* CoNi in No. 227: rev-vdW-DF2 net moment 1.11 μB/atom; vs experiment: CoNi (Fm-3m): saturation moment per atom = 1.2 μB (extrapolated to 0 K and infinite field, magnetic induction)
* (100)-oriented RuNbO₄ surface in No. 65, 9.7-Å-thick slab: DFT-PBEsol theoretical band gap 0.00 eV
* (110)-oriented SrPd₂BiP surface in No. 107, 6.6-Å-thick slab: r²SCAN+rVV10 (remark: doubtful: it includes the strain energy of another functional's geometry) surface energy 0.86 J/m2
* (101)-oriented CoIrSi₄ surface in No. 123, 9.6-Å-thick slab: DFT-PBE work function 5.02 eV
* (112̄0)-oriented Al₅PAs₄ surface in No. 160, 6.0-Å-thick slab: PET-OMat-S (machine-learned potential) surface energy 0.77 J/m2
* orthorhombic GeS, 2D form, layer count 2: rev-vdW-DF2 ionization energy 5.09 eV; vs experiment: GeS (orthorhombic (GeS-type, Pnma)): ionisation energy = 5.7 eV (photoemission)
* HfZrS₄ in No. 12, 2D form, 1 layer thick: PBE0@PBE electron affinity 4.54 eV
* (010)-oriented orthorhombic MgSiN₂ surface, 12.9-Å-thick slab: DFT (LDA) ionization energy 5.89 eV
* TiVO₄, 2D form: DFT-PBEsol (remark: doubtful) density of states within about 0.4 eV of the Fermi level 0.480 states/eV per atom, spin polarisation near the Fermi level 94.84 %
* Na2Au in I4/mcm: DFT (LDA) volume 23.2 Å³/atom; vs experiment: volume = 25.31 Å³/atom (diffraction)
* rock-salt SrS in No. 225: DFT-r2SCAN static permittivity 10.5; vs experiment: static permittivity = 9.4
* (110)-oriented Sc₂GaAlN₄ surface in No. 123, 6.5-Å-thick slab: DFT-PBE ionization energy 3.79 eV